{"compound": "Zr3GeO8", "space_group": "P-43m, No. 215", "method": "r2SCAN meta-GGA", "magnetic moment [μB/atom]": 0.00}
{"compound": "La6Ir2Pt", "space_group": "P-31m, No. 162", "method": "r2SCAN meta-GGA", "magnetic moment [μB/atom]": 0.00}
{"compound": "Sr3Al2N4", "space_group": "Pnna, No. 52", "expt.": "Sr3Al2N4 (orthorhombic): density = 4.38 g/cm³ (single crystal, calculated from lattice parameters)", "method": "HSE06 hybrid DFT", "calculated least direct gap [eV]": 3.12, "calculated band gap with spin-orbit coupling [eV]": 3.05, "density [g/cm³]": 4.41, "energy above competing phases [meV/atom]": -29}
{"compound": "Sr2PtZn3", "space_group": "Cm", "system": "(20-1) surface", "method": "r2SCAN meta-GGA", "surface energy [J/m2]": 0.68}
{"compound": "YMoO3", "space_group": "Pnma", "system": "temperature: 300", "method": "Boltzmann equation in the hybrid HSE06", "mean width of the phonons, as a share of their frequency, at 300 K by the Boltzmann equation in HSE06 [%]": 4.40, "share of the lattice thermal conductivity that is tunnelling between modes at 300 K by the Boltzmann equation in HSE06 [%]": 23.00}
{"compound": "Mo2C", "space_group": "I4/mcm", "expt.": "Mo2C (phase not stated): density = 9.18 g/cm³ (directly measured density); Mo2C (β, hexagonal, P63/mmc): cohesive energy = 7.18 eV per atom (atomization energy from thermochemical data at 298 K)", "method": "r2SCAN meta-GGA", "density [g/cm³]": 9.63, "energy above competing phases [meV/atom]": 356, "cohesive energy [eV/atom]": 6.06, "states at Fermi level [per eV per atom]": 0.63}
{"compound": "half-Heusler NiZnSb", "system": "(100) slab, nonmagnetic calculation", "method": "DFT (PBEsol)", "work function [eV]": 4.38}
{"compound": "GaS", "space_group": "R-3m", "expt.": "GaS (P63/mmc): thermal conductivity = 10 W/(m K) (single crystal, in the basal plane, 295 K, steady-state heat flow)", "method": "Boltzmann equation in r2SCAN+rVV10", "share of the lattice thermal conductivity that is tunnelling between modes at 300 K by the Boltzmann equation in r2SCAN [%]": 0.23, "ratio of the best direction's lattice thermal conductivity to the worst's at 300 K by the Boltzmann equation in r2SCAN": 12.01, "lattice thermal conductivity in its worst direction at 300 K by the Boltzmann equation in r2SCAN [W/(m K)]": 2.78, "mean width of the phonons, as a share of their frequency, at 300 K by the Boltzmann equation in r2SCAN [%]": 0.53, "mean lattice thermal conductivity at 300 K by the Boltzmann equation in r2SCAN [W/(m K)]": 23.15, "mean lattice thermal conductivity in r2SCAN with dispersion forces at 300 K in grains of 20 nm [W/(m K)]": 4.74}
{"compound": "SnSb3", "space_group": "Im-3m", "method": "r2SCAN+rVV10", "formation energy [eV/atom]": 0.01}
{"compound": "Fe2Co2Al", "space_group": "R-3m, No. 166", "system": "(01-15) slab", "method": "r2SCAN meta-GGA", "work function [eV]": 4.75}
{"compound": "Li4V7O12", "space_group": "C2/m, No. 12", "method": "r2SCAN+U", "lowest optical vibration [cm⁻¹]": 118}
{"compound": "CuHg2AlSe4", "space_group": "I-4, No. 82", "method": "r2SCAN meta-GGA", "shear modulus [GPa]": 21, "Young's modulus [GPa]": 56}
{"compound": "Cd2Ge2AsP3", "space_group": "C2, No. 5", "method": "Boltzmann equation in r2SCAN+rVV10", "share of the lattice thermal conductivity that is tunnelling between modes at 300 K by the Boltzmann equation in r2SCAN [%]": 0.51, "ratio of the best direction's lattice thermal conductivity to the worst's at 300 K by the Boltzmann equation in r2SCAN": 1.14, "lattice thermal conductivity in its worst direction at 300 K by the Boltzmann equation in r2SCAN [W/(m K)]": 9.58, "mean width of the phonons, as a share of their frequency, at 300 K by the Boltzmann equation in r2SCAN [%]": 0.83, "mean lattice thermal conductivity in r2SCAN with dispersion forces at 300 K [W/(m K)]": 10.2}
{"compound": "Cu2HgIn2S5", "space_group": "Cm, No. 8", "method": "HSE06 hybrid DFT", "calculated band gap [eV]": 0.80}
{"compound": "Cu2SiSe3", "space_group": "Cc, No. 9", "system": "(11-2) slab", "method": "r2SCAN+D4", "surface energy [J/m2]": 0.56}
{"compound": "Ba3P14", "space_group": "P21/c, No. 14", "method": "HSE06 hybrid DFT", "calculated least direct gap [eV]": 2.56}
{"compound": "CaY2BeO5", "space_group": "Pna21, No. 33", "method": "r2SCAN meta-GGA", "density [g/cm³]": 5.08, "energy above competing phases [meV/atom]": 27, "cohesive energy [eV/atom]": 6.65}
{"compound": "Cu2MoO5", "space_group": "C2/m, No. 12", "method": "r2SCAN+rVV10", "remark": "the magnetic order is undecided", "largest atomic moment [μB]": 0.64, "magnetisation [T]": 0.11, "lead of parallel spins over the best other order [meV per magnetic atom]": -11}
{"compound": "Y4CI5", "space_group": "C2/m, No. 12", "method": "optB86b-vdW", "formation energy [eV/atom]": -1.20}
{"compound": "Co7Ni2", "space_group": "P-31m, No. 162", "method": "r2SCAN meta-GGA", "calculated band gap [eV]": 0.00}
{"compound": "Be2PbGeAs4", "space_group": "I-4, No. 82", "method": "r2SCAN meta-GGA", "magnetic moment [μB/atom]": 0.00}
{"compound": "ScTi4N5", "space_group": "I4/m, No. 87", "method": "r2SCAN meta-GGA", "formation energy [eV/atom]": -1.98}
{"compound": "Sc3Cu4Si4", "space_group": "Immm, No. 71", "method": "r2SCAN meta-GGA", "density [g/cm³]": 5.08, "energy above competing phases [meV/atom]": -33, "cohesive energy [eV/atom]": 4.86, "states at Fermi level [per eV per atom]": 0.20}
{"compound": "Mn3Fe20B6", "space_group": "Fm-3m, No. 225", "system": "(110) slab", "method": "r2SCAN meta-GGA", "surface energy [J/m2]": 2.51}
{"compound": "Mg3Rh4B2", "space_group": "Cmmm, No. 65", "method": "r2SCAN meta-GGA", "density [g/cm³]": 7.33, "energy above competing phases [meV/atom]": 187, "cohesive energy [eV/atom]": 4.76, "states at Fermi level [per eV per atom]": 0.38}
{"compound": "RuB4", "space_group": "Pmmn, No. 59", "system": "(001) slab", "method": "r2SCAN meta-GGA", "surface energy [J/m2]": 2.35}
{"compound": "Mn4RuAl5", "space_group": "Pmmm, No. 47", "system": "(110) slab", "method": "r2SCAN meta-GGA", "surface energy [J/m2]": 1.64}
{"compound": "La2PbHO", "space_group": "I-4m2", "method": "r2SCAN+rVV10", "magnetic moment [μB/atom]": 0.00}
{"compound": "In4As3Te", "space_group": "I-42m, No. 121", "method": "r2SCAN+rVV10", "shear modulus [GPa]": 9, "Young's modulus [GPa]": 26}
{"compound": "LuRhO3", "space_group": "Pnma, No. 62", "method": "HSE06 hybrid DFT", "magnetic moment [μB/atom]": 0.00}
{"compound": "In3S4", "space_group": "Fd-3m, No. 227", "system": "(111) slab", "method": "r2SCAN meta-GGA", "surface energy [J/m2]": 0.03}
{"compound": "CuAlTeSe", "space_group": "Cc, No. 9", "method": "r2SCAN meta-GGA", "lattice thermal conductivity in its best direction at 300 K by the Boltzmann equation in r2SCAN [W/(m K)]": 7.22}